Computed values

P2/c InNbO4(110) on Ia-3 Dy2O3(110)
functional: r2SCAN+rVV10
separation work: 2.65 J/m2
shortest film–substrate distance: 1.98 angstrom
potential step due to the interface dipole: 1.76 eV

Ca3AsCl3 (space group Pm-3m)
functional: HSE06 with spin-orbit coupling where it matters, averaged at 300 K, over all directions
average hole effective mass (HSE06): 0.55 m_0

trigonal BaMg2P2 (10-11) with a face-centered cubic Al (100) overlayer, lattice match 3
functional: r2SCAN+rVV10
shortest film–substrate distance: 2.40 angstrom
potential step due to the interface dipole: 1.68 eV

tetragonal CdZnTe2 (100) [zincblende (110)] with a cubic SrTe (100) overlayer, lattice match 2
functional: r2SCAN+rVV10
separation work: 0.309 J/m2
shortest film–substrate distance: 2.96 angstrom
potential step due to the interface dipole: -1.09 eV

Nb5Sn (space group C2/m)
functional: r2SCAN
D_calc: 8.70 g cm⁻³
formation energy with respect to competing phases: 68 meV atom⁻¹
cohesive energy (E_coh): 5.99 eV per atom
Fermi-level density of states: 0.92 per eV per atom

fergusonite YNbO4 (space group C2/c)
functional: r2SCAN
average volume per atom: 12.3 Å³ per atom
experiment: volume = 12.22 Å³/atom (diffraction)

Cu (001)/SnO2 (110) interface
functional: r2SCAN+rVV10
remark: this method failed a lab check: a work of adhesion's change between two substrates
ideal work of separation (W_sep): 1.78 J/m2
W_adh (upper limit 2 × metal surface energy): 1.78 J/m2
angle of contact: 96.7 °

orthorhombic ZrGe2 (010) on top of cubic CdSe (100)
functional: r2SCAN+rVV10 with HSE06 band edges
remark: this method failed a lab check: a barrier's change between two metals on one substrate
Ec − EF at the interface: 0.561 eV
EF − Ev at the interface: 0.829 eV

ZrGa (space group I41/amd)
functional: r2SCAN
average volume per atom: 19.2 Å³ per atom
experiment: volume = 19.20 Å³/atom (diffraction)

Pm-3m TiRu(111) on P21/c Ba2Bi2O5(10-1)
functional: r2SCAN+rVV10 with HSE06 band edges
remark: this method failed a lab check: a barrier's change between two metals on one substrate
Ec − EF at the interface: -0.0847 eV
EF − Ev at the interface: 2.81 eV

orthorhombic ZnGeN2 (010) with a tetragonal Nb5Ge3 (101) overlayer
functional: r2SCAN+rVV10
shortest film–substrate distance: 2.05 angstrom
potential step due to the interface dipole: -0.520 eV

L12 scandium trialuminide (space group Pm-3m)
functional: r2SCAN
modulus of rigidity (G): 80 GPa
tensile modulus: 186 GPa
experiment: shear modulus = 68 GPa (L1_2, 298 K), Young's modulus = 166 GPa (L1_2, 298 K)

Ti4GaC3 (space group P63/mmc)
functional: r2SCAN
formation enthalpy: -0.94 eV per atom

1L-SnSe2/1L-PdS2
functional: HSE06 with r2SCAN's spin-orbit shift
calculated Eg(bottom layer): 2.21 eV
calculated Eg(top layer): 1.45 eV

fcc Cu (110) with an orthorhombic Y4C5 (010) overlayer, lattice match 4
functional: r2SCAN+rVV10
separation work: 3.00 J/m2
shortest film–substrate distance: 2.01 angstrom
contact potential across the interface: -1.39 eV

KNbO3/LaAl0.25Sc0.75O3 heterojunction on a (001) SrTiO3 substrate
functional: a dielectric-dependent hybrid with spin–orbit coupling
remark: this method failed a lab check: barrier for electrons
conduction-band edge of the second layer above that of the first layer: 3.43 eV

1L-ZrNI/1L-PtO2
functional: r2SCAN+rVV10
remark: unreliable, as it has next to no gap
binding energy between the layers: 16.9 meV/Å^2
interlayer separation: 3.10 angstrom

cubic GaAs (111)A with a hexagonal MoS2 (0001) overlayer, lattice match 3
functional: r2SCAN+rVV10 with HSE06 band edges
valence-band edge of the film above that of the substrate: -0.735 eV
conduction-band edge of the film above that of the substrate: -0.595 eV

body-centered cubic K (100) on top of K2NiF4-type Ba2ZrS4 (001)
functional: r2SCAN+rVV10 with HSE06 band edges
remark: this method failed a lab check: a barrier's change between two metals on one substrate
Ec − EF at the interface: -0.649 eV
EF − Ev at the interface: 2.01 eV

tetragonal AlInP2 (100) [zincblende (110)] with a cubic Li2Se (110) overlayer
functional: r2SCAN+rVV10 with HSE06 band edges
valence-band edge of the film above that of the substrate: -1.03 eV
conduction-band edge of the film above that of the substrate: 0.459 eV

P63/mmc Hf(10-11) on Fm-3m TiN(100)
functional: r2SCAN+rVV10
separation work: 3.45 J/m2
shortest film–substrate distance: 2.17 angstrom
contact potential across the interface: 1.26 eV

orthorhombic Sr2Sn (001) with a tetragonal FePt (001) overlayer
functional: r2SCAN+rVV10
shortest film–substrate distance: 2.73 angstrom
potential step due to the interface dipole: 2.55 eV

HfB2/GaAs (100) contact
functional: r2SCAN with HSE06 band edges
remark: this method failed a lab check: a barrier's change between two contacts on one III–V crystal; this method failed a lab check: a barrier's change between two nitrides or other such compounds on Si or Ge
Ec − EF at the interface: 0.322 eV
EF − Ev at the interface: 0.904 eV

α-GaF3 (01-12) with a hexagonal Mg (10-10) overlayer
functional: r2SCAN+rVV10
shortest film–substrate distance: 1.97 angstrom
potential step due to the interface dipole: -2.07 eV